First-principles data

crystal  space group  case  theory  remark  highest phonon wavenumber at q = 0 (without LO–TO splitting) [cm-1]  lab value
L12 CrNi3  Pm-3m  +2% uniaxial strain along [001]  DFT (PBEsol)  without LO-TO splitting  287  -
Ti2Rh  I4/mmm  -2% uniaxial strain along [001]  PET-MAD-S 1.6 (machine-learned potential)  without LO-TO splitting  340  -
orthorhombic MoPt5  #65  -  DFT (PBEsol)  without LO-TO splitting  202  -
2H-niobium diselenide  #194  -  vdW-DF-cx  without LO-TO splitting  295  -
hexagonal CsCdP  #194  -  DFT (PBEsol)  without LO-TO splitting  269  -
Ta2NbCN2  Pm  +1.5% shear strain between [100] and [010]  DFT (PBEsol)  without LO-TO splitting  741  -
trigonal Sn2TiTe6  #164  -  HSE06+D3(BJ)  without LO-TO splitting  264  -
KLa2NbO6  C2/m  -  Hartree-Fock  without LO-TO splitting  868  -
rhombohedral potassium niobate  -  +2% biaxial strain in the (11-20) plane, other dimensions held  r²SCAN+D3(BJ)  without LO-TO splitting  609  unstrained KNbO3 (R3m): highest zone-centre phonon = 600 cm⁻¹ (A1(TO) frequency)
orthorhombic Cu2SnTe3  #44  +3% biaxial strain in the (010) plane  DFT (r2SCAN)  without LO-TO splitting  179  -
orthorhombic TlHBr  #71  -  DFT (r2SCAN)  without LO-TO splitting  4376  -
GeZr3C3Sn  Amm2  on the lattice of GeTa3C3Sn  DFT (PBEsol)  without LO-TO splitting  671  -